compound, symmetry, case, theory, remark, result, expt.
Ba1 Hf1 O6 Sn1 Sr1, P4/mmm, -, MACE-MPA-0 (machine-learned potential), -, shear modulus (VRH average) 90.29 GPa; VRH-averaged elastic modulus E 224.6 GPa; elastic stiffness constant C11 283.5 GPa; elastic stiffness constant C12 78.09 GPa; elastic stiffness constant C13 77.27 GPa; elastic stiffness constant C33 282.0 GPa, -
Be2 Hg3 S8 Zn3, P3m1, -, PET-OMAD-S (machine-learned potential), -, shear modulus (VRH average) 26.78 GPa; VRH-averaged elastic modulus E 71.16 GPa; elastic stiffness constant C11 94.50 GPa; elastic stiffness constant C12 49.44 GPa; elastic stiffness constant C13 47.84 GPa; elastic stiffness constant C33 158.2 GPa, -
NiCuSnBi, P3m1, -, PET-OMat-S (machine-learned potential), -, shear modulus (VRH average) 35.09 GPa; VRH-averaged elastic modulus E 92.29 GPa; elastic stiffness constant C11 125.5 GPa; elastic stiffness constant C12 65.46 GPa; elastic stiffness constant C13 60.07 GPa; elastic stiffness constant C33 126.5 GPa, -
cubic perovskite rubidium magnesium fluoride, Pm-3m, -, GGA-PBEsol, -, shear modulus (VRH average) 45.77 GPa; VRH-averaged elastic modulus E 113.2 GPa; elastic stiffness constant C11 126.6 GPa; elastic stiffness constant C12 44.39 GPa; elastic stiffness constant C44 49.18 GPa; maximum zone-centre vibrational frequency of the computational cell 453.7 cm-1, -
O6 Pb1 Sr1 Ti2, Amm2, -, SevenNet-l3i5+D3(BJ) (machine-learned potential), -, shear modulus (VRH average) 65.57 GPa; VRH-averaged elastic modulus E 165.3 GPa; isotropic Poisson ratio (VRH) 0.261; polycrystalline longitudinal sound velocity 5.568 km s⁻¹; aggregate shear-wave velocity VS 3.167 km s⁻¹; Debye temperature from elastic wave velocities 453.4 K, -
TiSnSi2O8, C2, -, MACE-MPA-0+D3(BJ) (machine-learned potential), -, shear modulus (VRH average) 7.88 GPa; VRH-averaged elastic modulus E 20.83 GPa; isotropic Poisson ratio (VRH) 0.321; polycrystalline longitudinal sound velocity 3.322 km s⁻¹; aggregate shear-wave velocity VS 1.704 km s⁻¹; Debye temperature from elastic wave velocities 217.3 K, -
ordered Cd0.5Hg0.5Se, P-4m2, -, DFT-LDA, -, shear modulus (VRH average) 15.53 GPa; VRH-averaged elastic modulus E 42.78 GPa; elastic stiffness constant C11 84.40 GPa; elastic stiffness constant C12 37.89 GPa; elastic stiffness constant C13 52.30 GPa; elastic stiffness constant C33 68.99 GPa, -
gray selenium (Se), -, -, r2SCAN+D4, doubtful: it relaxed to a cell whose proportions differ from the given one's by over 8%, shear modulus (VRH average) 10.24 GPa; VRH-averaged elastic modulus E 25.92 GPa; ΔE relative to Pm-3m -222.8 meV per atom; isotropic Poisson ratio (VRH) 0.266, "shear modulus = 6.46 GPa (gray), Young's modulus = 23.4 GPa (trigonal, isotropic value calculated from elastic data), Poisson's ratio = 0.27 (trigonal, isotropic value calculated from elastic data)"
As2 Ga2 In1 P1, P3m1, -, SevenNet-l3i5 (machine-learned potential), -, shear modulus (VRH average) 29.63 GPa; VRH-averaged elastic modulus E 75.75 GPa; elastic stiffness constant C11 100.1 GPa; elastic stiffness constant C12 36.90 GPa; elastic stiffness constant C13 33.24 GPa; elastic stiffness constant C33 105.0 GPa, -
Fe4 Ni1, Fmmm, -, EAM (force field), -, shear modulus (VRH average) 54.30 GPa; VRH-averaged elastic modulus E 148.1 GPa; isotropic Poisson ratio (VRH) 0.363; polycrystalline longitudinal sound velocity 5.563 km s⁻¹; aggregate shear-wave velocity VS 2.577 km s⁻¹; Debye temperature from elastic wave velocities 383.3 K, -
rock-salt scandium antimonide, -, -, SevenNet-0 (machine-learned potential), -, shear modulus (VRH average) 13.06 GPa; VRH-averaged elastic modulus E 36.23 GPa; elastic stiffness constant C11 99.99 GPa; elastic stiffness constant C12 29.75 GPa; elastic stiffness constant C44 5.75 GPa; isotropic Poisson ratio (VRH) 0.386, -
Nb4SbAsN2, Pc, -, PET-OMat-S (machine-learned potential), -, shear modulus (VRH average) 60.76 GPa; VRH-averaged elastic modulus E 162.0 GPa, -
Mg6 O12 Te1 W1, R-3, -, GGA-PBEsol, -, shear modulus (VRH average) 68.43 GPa; VRH-averaged elastic modulus E 175.7 GPa; elastic stiffness constant C11 235.2 GPa; elastic stiffness constant C12 91.98 GPa; elastic stiffness constant C13 89.58 GPa, -
Cs2AuO4, I4/mmm, -, SevenNet-l3i5 (machine-learned potential), -, shear modulus (VRH average) 17.09 GPa; VRH-averaged elastic modulus E 44.59 GPa; elastic stiffness constant C11 91.23 GPa; elastic stiffness constant C12 32.24 GPa; elastic stiffness constant C13 21.27 GPa; elastic stiffness constant C33 41.10 GPa, -
N2 Sc1 Y1, C2/m, -, PET-MAD-S 1.6 (machine-learned potential), -, shear modulus (VRH average) 132.7 GPa; VRH-averaged elastic modulus E 311.4 GPa; isotropic Poisson ratio (VRH) 0.173; polycrystalline longitudinal sound velocity 8.090 km s⁻¹; aggregate shear-wave velocity VS 5.085 km s⁻¹; Debye temperature from elastic wave velocities 707.1 K, -
CsCl-type ruthenium monosilicide, Pm-3m, -, GGA-PBE, -, shear modulus (VRH average) 103.5 GPa; VRH-averaged elastic modulus E 273.3 GPa; elastic stiffness constant C11 495.6 GPa; elastic stiffness constant C12 132.2 GPa; elastic stiffness constant C44 69.69 GPa; isotropic Poisson ratio (VRH) 0.320, -
Ba1 Hg1 O2, R-3m, -, GGA-PBEsol, -, shear modulus (VRH average) 12.09 GPa; VRH-averaged elastic modulus E 33.68 GPa; elastic stiffness constant C11 64.36 GPa; elastic stiffness constant C12 31.46 GPa; elastic stiffness constant C13 45.01 GPa, -
Be3MgO4, I-42m, -, r2SCAN+rVV10, -, shear modulus (VRH average) 106.5 GPa; VRH-averaged elastic modulus E 270.4 GPa; elastic stiffness constant C11 301.2 GPa; elastic stiffness constant C12 141.3 GPa; elastic stiffness constant C13 155.9 GPa, -
Al2 O6 Pb1 Zr1, P4/mmm, -, GGA-PBEsol, -, shear modulus (VRH average) 129.5 GPa; VRH-averaged elastic modulus E 321.3 GPa; elastic stiffness constant C11 364.4 GPa; elastic stiffness constant C12 149.9 GPa; elastic stiffness constant C13 121.2 GPa, -
wurtzite HgTe, P63mc, on the lattice of CdTe, GGA-PBE, doubtful, shear modulus (VRH average) 9.82 GPa; VRH-averaged elastic modulus E 27.43 GPa; elastic stiffness constant C33 70.59 GPa; elastic stiffness constant C44 7.99 GPa; aggregate shear-wave velocity VS 1.146 km s⁻¹; Debye temperature from elastic wave velocities 116.5 K, "unstrained HgTe (F-43m): shear modulus = 14.7 GPa, Young's modulus = 39.4 GPa (290 K, Hill average from single-crystal stiffnesses), Debye temperature = 141.5 K"
ordered Sn0.5Si0.5O2, C2221, -, PET-OMat-S (machine-learned potential), -, shear modulus (VRH average) 17.47 GPa; VRH-averaged elastic modulus E 36.02 GPa; isotropic Poisson ratio (VRH) 0.031; polycrystalline longitudinal sound velocity 3.276 km s⁻¹; aggregate shear-wave velocity VS 2.280 km s⁻¹; Debye temperature from elastic wave velocities 284.9 K, -
C1 Hf1 N2 V2, P3m1, -, MACE-MPA-0 (machine-learned potential), -, shear modulus (VRH average) 132.9 GPa; VRH-averaged elastic modulus E 341.8 GPa; elastic stiffness constant C11 433.2 GPa; elastic stiffness constant C12 175.7 GPa; elastic stiffness constant C13 191.1 GPa; elastic stiffness constant C33 409.5 GPa, -
cubic perovskite BaNbO3, Pm-3m, -, SevenNet-l3i5 (machine-learned potential), -, shear modulus (VRH average) 77.35 GPa; VRH-averaged elastic modulus E 201.0 GPa; elastic stiffness constant C11 306.1 GPa; elastic stiffness constant C12 97.25 GPa; elastic stiffness constant C44 63.17 GPa; isotropic Poisson ratio (VRH) 0.299, -
Co2 Fe1 Mn1 Ni4, P-4m2, -, MACE-MPA-0 (machine-learned potential), -, shear modulus (VRH average) 97.70 GPa; VRH-averaged elastic modulus E 249.3 GPa; elastic stiffness constant C11 273.7 GPa; elastic stiffness constant C12 129.3 GPa; elastic stiffness constant C13 150.3 GPa; elastic stiffness constant C33 260.1 GPa, -